{"compound": "half-Heusler MnPdSb", "space_group": "F-43m", "system": "spins ferromagnetic", "lab value": "MnPdSb (F-43m): ordered moment = 3.95 μB (for Mn, XMCD sum rules)", "method": "DFT (PBE)", "density of states within about 0.4 eV of the Fermi energy [states/eV per atom]": 0.306, "spin polarization around the Fermi energy [%]": 47.48, "largest atomic spin magnetic moment [μ_B]": 3.936}
{"compound": "Si7Ge3Sn4", "space_group": "R3m", "system": "+1% biaxial strain in the (10-10) plane", "method": "DFT (PBEsol)", "density of states within about 0.4 eV of the Fermi energy [states/eV per atom]": 0.140, "energy relative to the unstrained structure [meV atom⁻¹]": 2.007, "mean biaxial stress (tension positive) [GPa]": 1.259}
{"compound": "monoclinic Ni5Pd3Si8", "space_group": "#8", "method": "DFT (PBEsol)", "density of states within about 0.4 eV of the Fermi energy [states/eV per atom]": 0.297}
{"compound": "hexagonal PdMg2", "space_group": "#180", "system": "on the lattice of Mg2Cu", "method": "DFT (PBEsol)", "density of states within about 0.4 eV of the Fermi energy [states/eV per atom]": 0.371}
{"compound": "MnP-type NiSi", "method": "DFT (PBEsol)", "density of states within about 0.4 eV of the Fermi energy [states/eV per atom]": 0.286}
{"compound": "monoclinic ordered Ta1.6Nb0.4C", "space_group": "#12", "method": "DFT (PBEsol)", "density of states within about 0.4 eV of the Fermi energy [states/eV per atom]": 0.324, "G_VRH [GPa]": 142.3, "Hill-averaged Young's modulus [GPa]": 362.1}
{"compound": "Ga3P2Sb", "space_group": "P2/m", "method": "LDA (VWN)", "density of states within about 0.4 eV of the Fermi energy [states/eV per atom]": 0.480}
{"compound": "Si2CGe", "space_group": "Cm", "system": "-1.2% biaxial strain in the (010) plane", "method": "GFN1-xTB (tight binding)", "density of states within about 0.4 eV of the Fermi energy [states/eV per atom]": 0.125}